Calculated properties

Q: What does HSE06 give for monoclinic BeCuGaSe3 (Cc, monoclinic) (+1% biaxial strain in the (001) plane)?
A: The longest Be bond length in the first coordination shell is 2.302 angstrom and the ε_⊥ (normal to the (001) plane) is -0.543 %.

Task: estimate the LDA result for orthorhombic CCl2F3I (Cmce, orthorhombic).
Answer: calculated lowest direct band-gap energy E_dir 2.003 eV

Q: What does PBEsol give for hexagonal UPdSn (P6/mmm, hexagonal)?
A: The Debye temperature from elastic constants is 244.7 K.

Task: estimate the rVV10 result for monoclinic C2H6Cl2SSe (P21, monoclinic).
Answer: atomic volume 14.0 Å³ per atom
Experimentally, C2H6Cl2SSe (P21) has a volume of 13.97 Å³/atom (100 K, diffraction).

Task: estimate the PBEsol result for CdHgSeTe (Pmm2).
Answer: E_f -0.30 eV atom⁻¹

Task: estimate the PBEsol result for Ti2Co3Zn (P-3m1).
Answer: atomic volume 12.0 Å³ per atom

Task: estimate the PBEsol+DMFT result for hexagonal molybdenum diphosphide (P6/mmm, hexagonal).
Answer: long-time d-shell moment in the paramagnet (maximum over sites) 0.183 μ_B, max. d-shell μ_inst 1.758 μ_B and quasiparticle mass enhancement 1.129

Q: What does r2SCAN give for orthorhombic Ba2Pd3Bi3 (Immm, orthorhombic)?
A: The D(E) averaged from about 0.4 eV below to about 0.4 eV above E_F is 0.346 states/eV per atom.